Computed values

Within r2SCAN meta-GGA, a sheet of Mo3Te2Se4 is found to have an electron affinity of 3.70 eV.
Within PBE+D3(BJ), a sheet of InGaTe2 [Pm] (2 layers) (remark: doubtful) is found to have an electron affinity of 4.09 eV.
A (010) slab of demicheleite-(I) (BiSI) (4.2 Å thin film) was studied in DFT (PBEsol), where its electron affinity equals 4.15 eV. Experimentally, BiSI (Pnma) has an electron affinity of 4.3 eV (film, nanostructure, UPS ionisation energy minus optical gap).
A sheet of ordered Mo0.5W0.5S2 [C2/m] (1 layer thick) was studied in AM05, where its electron affinity equals 4.05 eV.
Within DFT-LDA, a sheet of Sn2SSe [Amm2] (1 layer) (remark: doubtful) is found to have an electron affinity of 3.63 eV.
Within DFT (PBEsol), the (11-20) surface of TaSiC2 [R3m] (6.4 Å film) is found to have an electron affinity of 4.16 eV.
The (010) surface of InSc2BN4 [Cm] (5.2 Å film) was studied in r2SCAN meta-GGA (remark: doubtful: the cells may differ in a second way, such as a distortion that only some of them made, so their differences needn't come from the stated change), where its electron affinity equals 3.23 eV.
Within DFT (PBEsol), the (11-20) surface of Cd2AsCl [R3m] (4.4 Å film) is found to have an electron affinity of 3.73 eV.
A (110) slab of NaC [I41/acd] (4.7 Å thin film) was studied in DFT (PBE), where its electron affinity equals 0.93 eV.
A sheet of BiSbI5Br was studied in DFT (PBE) (remark: doubtful), where its electron affinity equals 4.02 eV.
The (11-20) surface of KBrF6 [R-3] (11.3 Å film) was studied in DFT (PBEsol), where its electron affinity equals 4.84 eV.
Within DFT (PBE), a (110) slab of antifluorite Li2O (4.9 Å thin film) is found to have an electron affinity of 1.74 eV.
A (100) slab of ordered Mg0.5Zn0.5F2 [Cmmm] (12.9 Å thin film) was studied in optB88-vdW, where its electron affinity equals 4.81 eV.
The (111) surface of antifluorite Mg2Ge [Fm-3m] (11.0 Å film) was studied in DFT (PBEsol), where its electron affinity equals 2.87 eV.
Within PBE+D3(BJ), a (100) slab of β-Li2SO4 [P21/c] (8.1 Å thin film) is found to have an electron affinity of 1.27 eV.
Within HSE06 hybrid DFT, the neutral W vacancy (V_W) in a sheet of WSe2 (calculated in a cell of 36 atoms) (remark: doubtful: the step to a band edge, which was taken from another method's bands, may not hold here) is found to have an electron affinity of 4.82 eV.